Calculated properties

Task: estimate the r2SCAN result for MnPW [Pnma].
Answer: volume per atom 12.6 Å^3/atom

Q: What does r2SCAN give for CuGeLu [P6_3mc] (spin polarization neglected)?
A: The K0 is 105 GPa.

Task: estimate the r2SCAN result for BCoW [Pnma].
Answer: volumetric mass density 13.94 g/cc, energy above the lowest-energy combination of other phases -18 meV/atom, atomisation energy per atom 6.65 eV/atom and electronic density of states at the Fermi level N(EF) 0.20 per eV per atom
Experiment gives it a density of 13.69 g/cm³.

Q: What does r2SCAN give for rock-salt MnN [Fm-3m]?
A: The volumetric mass density is 6.23 g/cc, the atomisation energy per atom is 4.60 eV/atom and the electronic density of states at the Fermi level N(EF) is 0.305 per eV per atom.

Q: What does PBE give for Li5Sn [Cmcm]?
A: The formation energy from the elements is -0.30 eV/atom.

Task: estimate the r2SCAN result for N2NaTa [R-3m].
Answer: volumetric mass density 8.10 g/cc, energy above the lowest-energy combination of other phases -166 meV/atom and atomisation energy per atom 5.77 eV/atom

Task: estimate the Boltzmann transport with scattering in proportion to the density of states (r2SCAN's bands fitted to HSE06's, with spin-orbit coupling) result for Ag3AsO4 [P-43n] (temperature: 300, bands: hse06, doping: 20).
Answer: Seebeck coefficient at 300 K and an electron concentration of 10²⁰ cm⁻³ with a scattering rate proportional to the density of states -28 uV/K and S (p = 10²⁰ cm⁻³, T = 300 K, τ⁻¹ ∝ DOS) 213 uV/K

Task: estimate the r2SCAN result for Ag2CrK3Te3 [P4/nmm].
Answer: volumetric mass density 4.68 g/cc, energy above the lowest-energy combination of other phases 63 meV/atom and atomisation energy per atom 2.77 eV/atom

Q: What does HSEsol give for Cu2MgSe4Sn [I-42m]?
A: The volume per atom is 23.5 Å^3/atom.

Task: estimate the r2SCAN result for BaCuF7Fe [Cc].
Answer: formation energy from the elements -2.88 eV/atom

Q: What does HSEsol give for LiMoO2 [F-43m]?
A: The formation energy from the elements is -2.00 eV/atom.

Q: What does PBE give for B2C2La [P4/mbm]?
A: The volume per atom is 11.6 Å^3/atom.
Measurements on it find a volume of 11.55 Å³/atom (diffraction).

Task: estimate the r2SCAN+D4 with independent particles and HSE06's gap, where absorption reaches 1 per μm result for H6N2P4S4 [P1] (gap: HSE06, wavelength: 589, thickness: 500) (remark: by direct transitions alone, 0.34 eV above the indirect gap).
Answer: photon energy at which the absorption coefficient reaches 1 μm⁻¹ 3.56 eV

Q: What does r2SCAN give for PdSr [Cmcm]?
A: The formation energy from the elements is -0.61 eV/atom.

Q: What does r2SCAN give for Ca5CdSn3 [Cmcm]?
A: The net spin moment is 0.00 Bohr magnetons per atom.

Task: estimate the r2SCAN+U+rVV10 result for ClHMnO [Pnma].
Answer: formation energy from the elements -1.58 eV/atom

Q: What does PBE give for Ta4Te [P4/nmm]?
A: The volume per atom is 20.9 Å^3/atom.

Task: estimate the LDA result for perovskite GaLuO3 [Pnma].
Answer: optical permittivity ε_opt 4.57, lowest zone-center optical phonon frequency 78 cm⁻¹ and highest zone-centre vibrational frequency including the LO shift 673 cm⁻¹

Q: What does PBE give for Nd2S5Sn [Pbam]?
A: The formation energy from the elements is -1.44 eV/atom.

Q: What does HSE06 give for Li5NaSb3Y [P6_3mc]?
A: The calculated E_gap is 0.72 eV.

Q: What does r2SCAN+rVV10 give for NiMnTc2O6 [R-3]?
A: The maximum local magnetic moment is 3.91 μ_B and the μ_0M_s is 0.33 T.

Task: estimate the r2SCAN+rVV10 result for junitoite (CaZn2Si2O7·H2O).
Answer: formation energy from the elements -2.39 eV/atom

Q: What does r2SCAN give for KNaBa2F6 [Fm-3m]?
A: The volumetric mass density is 4.38 g/cc, the energy above the lowest-energy combination of other phases is 307 meV/atom and the atomisation energy per atom is 4.51 eV/atom.

Task: estimate the r2SCAN+rVV10 result for AlCuS3Sr [Cmcm].
Answer: formation energy from the elements -1.34 eV/atom

Task: estimate the r2SCAN+U+rVV10 result for Rb2W2NCl5 [P4/mmm].
Answer: net spin moment 0.00 Bohr magnetons per atom

Q: What does r2SCAN+rVV10 give for K2NaSb [P4/nmm]?
A: The volume per atom is 32.5 Å^3/atom.

Task: estimate the HSE06 result for Mg2S4Si [Pc].
Answer: calculated lowest direct bandgap 4.30 eV

Task: estimate the r2SCANh result for Mg3Cd2Te5 [C2].
Answer: net spin moment 0.00 Bohr magnetons per atom

Task: estimate the r2SCAN result for Fe12GaN4 [Im-3].
Answer: volumetric mass density 7.12 g/cc, energy above the lowest-energy combination of other phases 128 meV/atom, atomisation energy per atom 4.61 eV/atom and electronic density of states at the Fermi level N(EF) 0.40 per eV per atom

Task: estimate the r2SCAN result for As3Ba2FMn2 [Imm2].
Answer: maximum local magnetic moment 3.99 μ_B, μ_0M_s 0.00 T, absolute DOS spin polarization at EF 0.0 % and magnetic energy difference ΔE = E_other − EFM (lowest-energy other order) -433 meV per magnetic atom

Task: estimate the HSE06 result for Rb2LiAlF6 [P-3m1].
Answer: calculated E_gap 9.11 eV

Task: estimate the r2SCAN result for TiTaCo4Al2 [R-3m].
Answer: formation energy from the elements -0.55 eV/atom